Simulation summary

Task: estimate the r2SCAN0 result for PbSi₄C₅ (space group I4̄m2, No. 119).
Answer: theoretical smallest direct gap 2.591 eV

Task: estimate the r2SCANh result for Au2In2S3Se (space group C2).
Answer: theoretical smallest direct gap 2.404 eV

Q: What does DD-r2SCANH give for magnesium orthosilicate (space group P3̄m1, No. 164)?
A: The theoretical smallest direct gap is 8.989 eV.
Experiment gives Mg2SiO4 (forsterite, Pnma) a band gap of 8.4 eV (single crystal).

Q: What does SCAN give for orthorhombic perovskite barium titanate?
A: The theoretical smallest direct gap is 2.724 eV.
Experiment gives BaTiO3 (tetragonal, P4mm) a smallest direct gap of 3.05 eV (single crystal, 298 K, from k^2 extrapolation, optical absorption edge).

Task: estimate the WC result for Sr₂BiNbO₆ (space group R3̄, No. 148).
Answer: theoretical smallest direct gap 2.054 eV

Task: estimate the B1WC result for ordered Ga₀.₅Al₀.₅N (space group R3̄m, No. 166) (+0.75% uniaxial strain parallel to [0001]).
Answer: theoretical smallest direct gap 3.780 eV

Q: What does hybrid DFT (HSE06) give for ordered Mg₀.₇₅Cd₀.₂₅O (space group Pmmm, No. 47)?
A: The theoretical smallest direct gap is 4.410 eV.

Task: estimate the HSE06+D3(BJ) result for ZrPtSSe₃ (space group P3m1, No. 156) (remark: doubtful: the gap is so narrow that the bands may be crossed or inverted).
Answer: theoretical smallest direct gap 0.972 eV

Task: estimate the r2SCANh result for ordered AlP₀.₂As₀.₈ (space group I4̄m2, No. 119).
Answer: theoretical smallest direct gap 2.416 eV

Q: What does hybrid DFT (HSE06) give for Y₅AlSb₆ (space group R3, No. 146) (in the unit cell of In₅AlSb₆)?
A: The theoretical smallest direct gap is 1.608 eV.

Task: estimate the GW (G0W0@HSE06) result for rhombohedral lithium niobate (space group R3c, No. 161) (-1.2% uniaxial strain parallel to [0001]).
Answer: theoretical smallest direct gap 5.651 eV
Measurements on unstrained LiNbO3 (R3c) find a smallest direct gap of 4.12 eV (optical absorption).

Task: estimate the hybrid DFT (HSE06) result for Pb₃Ga₃Ge₂SbO₁₄ (space group P321, No. 150).
Answer: theoretical smallest direct gap 4.081 eV

Q: What does hybrid DFT (HSE06) give for CdP4 (space group P21/c) (on the lattice of MgP4)?
A: The theoretical smallest direct gap is 1.043 eV.
Experimentally, unstrained CdP4 (P21/c) has a band gap of 0.91 eV.

Q: What does SCAN+rVV10 give for ordered Sn₀.₂₅Si₀.₇₅ (space group R3̄m, No. 166) (biaxially strained by +3% in the (0001) plane)?
A: The theoretical smallest direct gap is 0.245 eV.

Q: What does HISS+SOC give for BaSbO₃ (space group R3̄, No. 148) (-2.25% (112̄0) biaxial strain, out-of-plane dimension fixed)?
A: The theoretical smallest direct gap is 3.425 eV, the energy relative to the unstrained cell is 16.24 meV/atom and the mean in-plane stress, positive in tension is -8.215 GPa.
Experiment gives unstrained BaSbO3 (breathing-distorted cubic perovskite, Fm-3m) a smallest direct gap of 2.54 eV (powder, 300 K, diffuse reflectance spectroscopy).

Task: estimate the optB88-vdW result for Mg2Cd5STe6 (space group R3m) (-1.2% biaxial strain in the (0001) plane).
Answer: theoretical smallest direct gap 0.327 eV

Task: estimate the hybrid DFT (HSE06) result for ordered In₀.₇₅Al₀.₂₅Sb (space group I4̄2m, No. 121).
Answer: theoretical smallest direct gap 0.768 eV

Task: estimate the hybrid DFT (HSE06) result for C40 CrSi2 (space group P6222) (-1% biaxial strain in the (0001) plane).
Answer: theoretical smallest direct gap 1.685 eV
When unstrained CrSi2 (P6222) is measured, the smallest direct gap is 0.67 eV (optical absorption).

Q: What does RS-DDH+SOC give for InBiTe₂ (space group R3m, No. 160) (remark: doubtful: the gap is so narrow that the bands may be crossed or inverted)?
A: The theoretical smallest direct gap is 0.099 eV.

Q: What does hybrid DFT (HSE06) give for LuTaS₄ (space group C2/c, No. 15) (+0.5% uniaxial strain parallel to [001])?
A: The theoretical smallest direct gap is 1.405 eV, the energy relative to the unstrained cell is 0.221 meV/atom and the uniaxial stress, positive in tension is 0.672 GPa.

Q: What does hybrid DFT (HSE06) give for Ag₃In₂I₅ (space group C2/m, No. 12)?
A: The theoretical smallest direct gap is 2.615 eV.

Task: estimate the DD-r2SCANH result for orthorhombic perovskite bismuth indate (space group Pna2₁, No. 33).
Answer: theoretical smallest direct gap 4.848 eV

Q: What does hybrid DFT (HSE06) give for spinel MgSc2Se4 (space group Fd-3m)?
A: The theoretical smallest direct gap is 2.035 eV.
Experimentally, it has a band gap of 2.3 eV (powder, optical absorption).

Task: estimate the hybrid DFT (HSE06) result for Sc3GaAlN5 (space group R3m).
Answer: theoretical smallest direct gap 3.693 eV and hole mass (harmonic mean over directions) 0.719 m_e

Q: What does DFT (r2SCAN) give for chalcopyrite zinc germanium arsenide (space group I4̄2d, No. 122) (biaxially strained by +2.4% in the (001) plane)?
A: The theoretical smallest direct gap is 0.328 eV.
Measurements on unstrained ZnGeAs2 (chalcopyrite, I-42d) find a band gap of 1.15 eV (at Γ).

Q: What does r2SCANh+SOC give for ordered In₀.₄Ga₀.₄Al₀.₂As (space group I4̄m2, No. 119) (+1.6% (001) biaxial strain, out-of-plane dimension fixed)?
A: The theoretical smallest direct gap is 0.949 eV, the energy relative to the unstrained cell is 5.930 meV/atom and the mean in-plane stress, positive in tension is 2.315 GPa.

Q: What does hybrid DFT (HSE06) give for ordered In₀.₄Ga₀.₄Al₀.₂N (space group R3m, No. 160)?
A: The theoretical smallest direct gap is 1.596 eV.

Task: estimate the B1WC result for CeOHI (space group R-3m).
Answer: theoretical smallest direct gap 1.682 eV

Task: estimate the hybrid DFT (HSE06) result for BaB2SnO6 (space group R-3) (-0.5% biaxial strain in the (0001) plane).
Answer: theoretical smallest direct gap 6.048 eV

Q: What does hybrid DFT (HSE06) give for ordered K₀.₅Na₀.₅CuSe (space group P3̄m1, No. 164)?
A: The theoretical smallest direct gap is 1.303 eV.

Q: What does hybrid DFT (HSE06) give for ordered Mg₀.₂₅Zn₀.₇₅Se (space group R3m, No. 160) (in the unit cell of CdZn₃Se₄)?
A: The theoretical smallest direct gap is 2.386 eV.

Q: What does hybrid DFT (HSE06) give for LaLu₃S₈ (space group P1, No. 1)?
A: The theoretical smallest direct gap is 3.054 eV and the hole mass (harmonic mean over directions) is 0.967 m_e.